Q: What does r²SCAN give for a (101) slab of europium iron phosphide EuFe2P2 [I4/mmm] (10.6 Å slab)?
A: The total magnetic moment per atom is 1.8 μB/atom.

Q: What does HISS give for a (10-10)-oriented Ga3As2Sb surface [P31m] (12.3 Å slab)?
A: The computed band-gap energy is 1.7 eV.

Task: estimate the r²SCAN result for the rubidium lithium bismuth chloride RbLi2BiCl6 [R-3] (remark: without LO-TO splitting).
Answer: highest optical phonon frequency at Γ 292 cm⁻¹

Task: estimate the HSE result for a (11-20) slab of Sc-Pt-Au-Ag compound Sc4Pt2AuAg [R-3m] (11.7 Å slab).
Answer: work function 3.6 eV

Task: estimate the rVV10 result for a platinum dopant on an iridium site (Pt_Ir) (next to 12 Ir) in Ru-Ir compound RuIr3 [P-6m2] (1/27 substitution).
Answer: DOS within ~0.4 eV of E_F 1.052 states/eV per atom

Task: estimate the PET-MAD-S 1.6 (machine-learned potential) result for a neutral zinc monovacancy (V_Zn) (site 1 of 2) in ordered Hf0.5Ti0.5Ir2Zn [P4/mmm] (32-atom supercell, elemental reference states).
Answer: defect formation energy 1.9 eV

Q: What does DFT-LDA give for a (001)-oriented slab of Fe-Pt compound Fe2Pt (~11 Å thick, outermost Fe replaced by Cu)?
A: The work function is 5.1 eV.

Task: estimate the r²SCAN result for a neutral La-on-Zr antisite in LaZr2Ir2 [I4/mmm] (25-atom cell).
Answer: DOS within ~0.4 eV of E_F 0.736 states/eV per atom

Q: What does SCAN give for a (100)-oriented Fr2AsOF5 surface [I4mm] (9.5 Å slab)?
A: The valence band maximum below the vacuum level is 6.0 eV.

Q: What does HSE give for a (100) slab of Ru-In compound RuIn3 [Pnma] (10.9 Å slab) (remark: doubtful: it includes the strain energy of another functional's geometry)?
A: The surface energy is 1.3 J/m2.

Task: estimate the HSE result for a (10-11)-oriented CoAs2O6 surface [P-31m] (6.1 Å slab) (remark: not the ground state).
Answer: CBM depth below vacuum 4.6 eV

Task: estimate the GGA-PBEsol result for the Sr-Au-Bi compound SrAuBi2 [P4/nmm].
Answer: lowest ω_opt(Γ) (< 0 if imaginary) 19.11 cm⁻¹

Q: What does HISS give for a (001) slab of potassium arsenide KAs [P212121] (17.3 Å slab)?
A: The computed band-gap energy is 1.5 eV.

Task: estimate the HSEsol result for a boron dopant on a silicon site (B_Si) in wadsleyite (Mg2SiO4) (1/4 substitution).
Answer: computed largest gap near E_F 4.294 eV, computed energy separation between the highest filled and lowest empty states 1.780 eV, total magnetic moment per cell 1 μB and highest spin moment of any atom 0.664 μB
As measured, undoped Mg2SiO4 (Pnma) has an optical gap of 8.4 eV (optical absorption and reflectivity).

Q: What does r²SCAN give for a (010) slab of magnesium hafnium titanium nitride Mg3HfTi2N6 [C2/m] (4.6 Å slab)?
A: The CBM depth below vacuum is 3.9 eV.

Q: What does rev-vdW-DF2 give for a 2D form of barium lead iodide BaPbI [R-3m] (thickness of 2 layers) (remark: doubtful)?
A: The work function is 4.7 eV.

Task: estimate the vdW-DF-cx result for a (100)-oriented TiNiGeSi surface [Pmn21] (3.8 Å slab).
Answer: work function 4.4 eV

Q: What does HSE give for a (101) slab of Nb-Rh compound NbRh [P4/mmm] (9.1 Å slab)?
A: The computed band-gap energy is 0.0 eV.
In experiments on bulk NbRh (L1_0, P4/mmm), the band gap is 0 eV (a metal, no gap).

Task: estimate the r²SCAN result for a phosphorus dopant on an arsenic site (P_As) (next to 6 Cr and 3 Pd) in chromium palladium arsenide CrPdAs [P-62m] (11.1% P-doped).
Answer: lattice constant a 6.603 angstrom, c 3.674 angstrom, mean dopant-site bond length (CN = 9) 2.498 angstrom and lattice volume change on a per-atom basis -1.034 %

Q: What does AM05 give for a cadmium dopant on a silver site (Cd_Ag) (site 2 of 3) in Pt-Ag compound Pt3Ag5 [P4/mmm] (1/20 substitution) (remark: doubtful)?
A: The DOS within ~0.4 eV of E_F is 0.728 states/eV per atom.

Q: What does DD-r²SCANH give for the cadmium tin oxide CdSnO2 [P1]?
A: The computed largest gap near E_F is 2.573 eV and the computed energy separation between the highest filled and lowest empty states is 2.573 eV.

Task: estimate the r²SCAN+rVV10 result for a neutral platinum-on-selenium antisite (Pt_Se) in HfPtS2Se2 [P-3m1] (24 atoms per supercell).
Answer: average outward displacement of the defect's nearest neighbors -0.044 angstrom and largest host-atom relaxation distance 0.121 angstrom

Task: estimate the HSE result for a (100)-oriented BaCaAsF surface [P4/nmm] (9.4 Å slab).
Answer: computed direct band gap 1.662 eV

Task: estimate the PET-OMAD-S (machine-learned potential) result for the Ca-Ir-Ga-Al compound CaIrGaAl [C2/m].
Answer: mean atomic volume 19 Å3/atom